| formula | symmetry | case | theory | remark | average volume per atom [Å³ per atom] | observed |
|---|---|---|---|---|---|---|
| SZn | P63/mmc | - | r2SCAN meta-GGA | - | 16.4 | SZn (16-layer polytype, P63mc): volume 19.78 Å³/atom (diffraction) |
| In3O6Sc | R-3 | R-3 site ordering, fraction of unlike pairs = 50% | DFT (PBE) | - | 13.0 | - |
| HfSe8TiZr2 | I-42m | - | DFT (PBEsol) | - | 23.0 | - |
| CoNiW2 | Pmmm | - | DFT (PBE) | - | 13.3 | - |
| CsNaO4Se | P-3m1 | - | DFT (PBEsol) | - | 17.9 | - |
| GaInS2 | P-6m2 | - | PBE+D3(BJ) | - | 23.6 | - |
| NNi4 | P-43m | -1% biaxial strain parallel to (001) | PET-OMAD-S (machine-learned potential) | - | 10.3 | - |
| HfO4Ti | P-4m2 | P = 12 GPa | MACE-MPA-0 (machine-learned potential) | - | 10.0 | - |
| ZrCuSi2 | P4/nmm | - | PET-OMat-S (machine-learned potential) | - | 15.5 | - |
| fcc CrH2 | - | - | DFT (PBE) | not the ground state | 5.8 | - |
| Ba2CuHgO4 | P4/mmm | - | PET-OMat-S (machine-learned potential) | - | 19.0 | - |
| InN4Y3 | R-3m | P = 20 GPa | DFT (PBEsol) | - | 12.6 | - |